With optB86b-vdW, we obtain for Sn3Cd3Se2Te4 (C2/m) (on the lattice of Pb3Sn3Se2Te4) a D(E) averaged from about 0.4 eV below to about 0.4 eV above E_F of 0.172 states/eV per atom.
Calculations on Ga2InN2As (P3m1) (+1.2% biaxial strain in the (10-10) plane) with r²SCAN yield a D(E) averaged from about 0.2 eV below to about 0.2 eV above E_F of 0.089 states/eV per atom, an energy relative to the unstrained structure of 3.172 meV/atom and an average in-plane normal stress (+ tensile, − compressive) of 2.531 GPa.
With HISS, we obtain for Pd2Si (Fm-3m) a computed electronic band gap of 0.00 eV. As measured, Pd2Si (P-62m) has a band gap of 0 eV (a metal, no gap).
Calculations on ordered Hg0.25Mg0.5Zn0.25Se0.25Te0.75 (Amm2) with vdW-DF3-opt1 yield a computed E_g^dir of 0.363 eV.
Calculations on post-perovskite MgGeO3 (Cmcm) (+1% biaxial strain in the (010) plane) with DD-RSH-CAM yield a computed E_g^dir of 6.260 eV. Experimentally, unstrained MgGeO3 (Pbca) has an optical gap of 5.68 eV (polycrystal, 295 K, diffuse reflectance).
With WC, we obtain for AlNiCrTi (F-43m) (-2.4% uniaxial strain along [001]) a net spin moment of 0.37 μB per atom.
Calculations on InAgCs2Cl6 double perovskite with r²SCAN yield a frequency of the lowest Γ-point optical mode (negative values denote imaginary frequencies) of 44.80 cm-1.
Calculations on MgVI4 (R-3m) (+3.6% uniaxial strain along [11-20], other dimensions held) with PBE0 yield a max. atomic spin moment m_s of 2.844 μ_B.
Calculations on D019 Ir3Mo (+1.5% biaxial strain in the (0001) plane) with HISS yield a volume per atom of 14.3 Å^3/atom. Experimentally, unstrained Ir3Mo (P63/mmc) has a volume of 14.29 Å³/atom (diffraction).
With HSE, we obtain for BiSnAu3Sb (Cmcm) a computed electronic band gap of 0.00 eV.
Calculations on ZrSHCl (R3m) with HSE06+D3(BJ) yield a volume per atom of 16.1 Å^3/atom.
With HSE, we obtain for TiZrGe (I4/mmm) a formation energy from the elements of -0.80 eV/atom.
With HSE, we obtain for RhCu7 (P4/mmm) a formation energy from the elements of 0.00 eV/atom.
Calculations on In2SnSe4 (R-3m) with SCAN+rVV10 yield a D(E) averaged from about 0.2 eV below to about 0.2 eV above E_F of 0.069 states/eV per atom.
Calculations on ordered Si0.5Sn0.25Ge0.25 (Cc) (+2% uniaxial strain along [001]) with HSE yield a lattice parameter a of 8.188 Å, a cell length b of 8.133 Å, a unit-cell edge length c of 7.167 Å, a density ρ of 4.243 g/cc, an average distance from each atom to its closest neighbor of 2.440 Å and a shortest Ge–X distance (X in the first shell) of 2.416 Å.
With HISS, we obtain for Ga4In3NAs6 (Cm) a computed E_g^dir of 0.590 eV and a hole effective mass m_h* harmonically averaged over directions of 0.130 m_e.
With r²SCAN, we obtain for Mo3TaN4 (P-3m1) (remark: doubtful) a resistivity ρ at 300 K of 19.9 micro-ohm cm.
Calculations on BaKP (F-43m) with GGA-PBEsol (remark: without LO-TO splitting) yield a maximum zone-center phonon frequency (no LO-TO splitting) of 178 cm-1.
With r²SCAN, we obtain for Zn3CaSe4 (Pm) an avg. NN distance at the Ca site (4 neighbors) of 2.763 Å.
Calculations on La2CCl (R-3m) with r²SCAN yield a computed electronic band gap of 0.00 eV.
With PET-OMAD-S (machine-learned potential), we obtain for Ba4AsTe2I (I4/mmm) a K_0 of 28 GPa.
Calculations on Au3RbS2 (P-3m1) (on the lattice of CsAu3S2) with HSE yield an average distance from each atom to its closest neighbor of 2.590 Å and an avg. NN distance at the Rb site (18 neighbors) of 4.138 Å.
Calculations on ScY3Mg2 (P4/mmm) (+3% uniaxial strain along [100]) with PET-OMAD-S (machine-learned potential) (remark: without LO-TO splitting) yield a maximum zone-center phonon frequency (no LO-TO splitting) of 216 cm-1.
Calculations on SnLu3C (Pm-3m) with optB88-vdW yield a D(E) averaged from about 0.2 eV below to about 0.2 eV above E_F of 0.408 states/eV per atom.
Calculations on ordered Sc0.2In0.6Ga0.2N (R3m) with GGA-PBEsol yield a conduction-band effective mass of 0.10 m_e.
With r²SCAN, we obtain for NiNb4 (C2/m) a volume per atom of 16.5 Å^3/atom.
Calculations on Al3Rh2Mn (P4/mmm) (+3% biaxial strain in the (110) plane, other dimensions held) with TPSS yield a computed electronic band gap of 0.00 eV.
With HSE, we obtain for NbHf3N4 (I4/mmm) a computed electronic band gap of 0.00 eV.
Calculations on ordered Sn0.75Ge0.25S0.5Se1.5 (P3m1) (+0.8% biaxial strain in the (0001) plane) with MACE-MPA-0+D3(BJ) (machine-learned potential) yield a volume per atom of 24.2 Å^3/atom.
Calculations on Zn3Be2S4Se (I-4m2) (+3.6% shear strain between [100] and [001]) with GGA-PBEsol (remark: without LO-TO splitting) yield a maximum zone-center phonon frequency (no LO-TO splitting) of 591 cm-1.
Calculations on monoclinic As2Se3 (P21/c) (+2.25% biaxial strain in the (010) plane) with DFT-LDA yield a computed E_g^dir of 1.327 eV. Experiment gives unstrained As2Se3 (phase not stated) a smallest direct gap of 2.0 eV (single crystal, 300 K, optical absorption).
Calculations on VBaSbO6 (P312) with PBEsol+U yield a conduction-band effective mass of 0.95 m_e.